Simulation summary

DFT-r2SCAN gives hexagonal ZrTiCSe (space group P63mc, No. 186) a real part ε1 of the complex permittivity for 633 nm light of 0.90 and an imaginary part of the dielectric function at 633 nm of 10.
DFT-r2SCAN predicts that Rb2CeCuF8 (space group P-1) has a m(Cu) of 0.74 Bohr magnetons.
r2SCAN+rVV10 predicts that monoclinic FrHo5S8 (space group C2/m, No. 12) has a formation energy per atom of -2.35 eV atom⁻¹.
DFT-HSE06 predicts that monoclinic NaSnF5 (space group C2/c, No. 15) has a calculated min. direct gap of 6.96 eV, a calculated electronic band gap Eg with SOC included of 6.97 eV and a calculated direct band gap with SOC of 6.97 eV.
r2SCAN+rVV10 predicts that orthorhombic C4H9FNO3P (space group P212121, No. 19) has a mean atomic volume of 8.3 A^3/atom. Experiment gives it a volume of 8.62 Å³/atom (298 K, diffraction).
DFT-r2SCAN predicts that cubic CoZr6Cl15 (space group Im-3m, No. 229) has a stiffness coefficient c11 of 73.3 GPa, a stiffness coefficient c12 of 12.8 GPa and a stiffness coefficient c44 of 16.5 GPa.
DFT-HSE06 predicts that triclinic K2TlMnI6 (space group P1, No. 1) has a calculated min. direct gap of 0.41 eV.
r2SCAN+rVV10 predicts that monoclinic Nb2PtSe2S4 (space group C2/m, No. 12) has a stiffness coefficient c11 of 41.9 GPa, a stiffness coefficient c12 of 12.0 GPa, a stiffness coefficient c13 of 22.3 GPa, a stiffness coefficient c22 of 165 GPa, a stiffness coefficient c23 of 28.3 GPa and a stiffness coefficient c33 of 166 GPa.
DFT-r2SCAN gives h-TbInO3 an average electron effective mass of 0.39 m₀.
r2SCAN + spin-orbit coupling predicts that In2Po5 (space group C2/m) has a valence-band spin splitting of 0.00 meV, a k-linear spin-splitting coefficient of the valence band of 0.00 eV Å, a CB spin splitting of 0.00 meV and a spin-splitting coefficient α for conduction electrons of 0.00 eV Å.
r2SCAN shifted to the HSE06 gap predicts that monoclinic RbEuCr2O8 (space group C2/m, No. 12) has a n∞ of 1.81, a high-frequency dielectric constant of 3.29, a n(589 nm) of 1.86, a double refraction at long wavelengths of 0.027, a 589 nm birefringence of 0.020 and an Abbe coefficient of 22.
r2SCAN+U predicts that triclinic Ba2V3F12 (space group P-1, No. 2) has a Pugh's ratio B/G of 2.17, a longitudinal wave velocity of 4.44 km/s, a shear sound velocity of 2.37 km/s, an average sound speed v_avg of 2.65 km/s, a Debye temperature θD of 329 K and a κph,min of 0.89 W/m-K.